First-principles data

As measured, Ni2MnGa (tetragonal martensite) has an ordered moment of 2.83 μB (for Mn, extrapolated to 0 K by fit, polarised neutron scattering) and a magnetic anisotropy constant of 0.117 MJ/m³ (single crystal, below 276 K).
Task: estimate the LDA result for Ni2MnGa in I4/mmm.
Answer: density of states within about 0.2 eV of the Fermi energy 0.638 states/eV per atom, mean magnitude of the group velocity on the Fermi surface 3.087 10⁵ m/s, electron spin polarization in an energy window around E_F -21.84 %, largest local magnetic moment (spin contribution) 2.917 Bohr magnetons, magnetocrystalline anisotropy K per atom (K > 0 for an easy axis) -0.171 meV atom⁻¹ and volumetric magnetocrystalline anisotropy K_mc (positive for easy axis, negative for easy plane) -2.450 MJ/m³

Q: What does PBEsol give for lanthanum copper oxytelluride in P4/nmm (remark: doubtful)?
A: The mean clamped-ion dielectric constant is 9.349 and the directionally averaged long-wavelength refractive index is 3.058.

Q: What does r2SCAN give for KAgHgS2 in C2/m (-3% biaxial strain in the (010) plane)?
A: The strain energy is 6.107 meV atom⁻¹ and the average in-plane stress (tensile positive) is -1.241 GPa.

Task: estimate the MACE-MPA-0 (machine-learned potential) result for ScAg₅As in P4/mmm.
Answer: cell volume per atom 19.8 Å³/atom

Q: What does Stillinger-Weber (force field) give for Hg₄CdSe₂Te₃ in R3m?
A: The bulk modulus B is 46 GPa.

Q: What does MACE-MPA-0 (machine-learned potential) give for Fe₂Pd₅ in C2/c (uniaxial strain ∥ [010]: -2.4%, transverse dimensions constant)?
A: The strain energy is 6.910 meV atom⁻¹ and the uniaxial stress (+ tensile, − compressive) is -6.484 GPa.

Task: estimate the PBEsol result for La3RhAl3Sn2 in P-62m.
Answer: formation energy -0.73 eV/atom

Task: estimate the PET-OMAD-S (machine-learned potential) result for Ni₄AgSe₈ in F-43m (ε_[111] = +2.4%, uniaxial).
Answer: cell volume per atom 19.7 Å³/atom

Q: What does HSE03 give for CdMg₃O₄ in Pmm2?
A: The calculated bandgap energy is 3.03 eV.

Q: What does r2SCAN give for Ti₂RuNi₂Pt₅ in P4/mmm?
A: The density of states within about 0.2 eV of the Fermi energy is 0.929 states/eV per atom, the electron spin polarization in an energy window around E_F is -34.86 % and the largest local magnetic moment (spin contribution) is 0.800 Bohr magnetons.

Q: What does RPA@r²SCAN give for HfSeHBr in R3m?
A: The formation energy is -1.24 eV/atom.

Q: What does LAK give for Ta₂CoAl₃ in R-3m?
A: The density of states within about 0.2 eV of the Fermi energy is 0.733 states/eV per atom.

Q: What does PBEsol+D3 give for SrCa₄MgSe₆ in C2/m (remark: doubtful)?
A: The electron effective mass m* is 0.38 mₑ.

In experiments on PdHg (P4/mmm), the volume is 16.95 Å³/atom (diffraction).
Task: estimate the LDA result for potarite (PdHg).
Answer: cell volume per atom 16.5 Å³/atom

Task: estimate the HSE06 result for Co₉CuSn₂ in P-3m1 (remark: doubtful).
Answer: formation energy -0.08 eV/atom

Q: What does PBEsol give for Hf2Rh6C in Fm-3m?
A: The density of states within about 0.2 eV of the Fermi energy is 0.649 states/eV per atom, the Hill-averaged shear modulus G_H is 117.8 GPa, the E_Hill is 306.8 GPa, the single-crystal elastic constant C11 is 386.5 GPa, the single-crystal elastic constant C12 is 194.5 GPa and the single-crystal elastic constant C44 is 135.1 GPa.

In the lab, TaS2 (P63/mmc) shows a formation enthalpy of -354 kJ/mol (powder, Kubaschewski's thermochemical tables).
Q: What does LDA give for 2H-tantalum disulphide in P6₃/mmc?
A: The formation energy is -1.29 eV/atom.

Q: What does PBEsol give for Ca₈Ni₃Pt in Pm?
A: The cell volume per atom is 28.1 Å³/atom.

In the lab, unstrained C (R-3m) shows a volume of 8.74 Å³/atom (diffraction).
Q: What does LDA give for rhombohedral graphite (carbon) (ε_[11-20] = -1.5%, uniaxial)?
A: The cell volume per atom is 8.3 Å³/atom.

Task: estimate the LDA result for Y₆FeSb₂ in P-62m.
Answer: formation energy -0.63 eV/atom

Q: What does WC give for Nb₃Sb in Pm-3n (remark: doubtful: the average over energy may be far from the value at the Fermi level itself, and can even change the other way)?
A: The density of states within about 0.2 eV of the Fermi energy is 0.591 states/eV per atom.

Task: estimate the PBE0 result for In3AlP2Sb2 in Amm2 (+2% uniaxial strain along [100], other dimensions held) (remark: doubtful: the run may have ended in a false, metastable or unconverged electronic or spin state).
Answer: calculated bandgap energy 0.23 eV

Q: What does HSE06 give for Mg2RhAl in P63/mmc?
A: The bulk modulus B is 89 GPa.

Q: What does PBEsol give for V₆AlSn in R-3?
A: The cell volume per atom is 14.1 Å³/atom.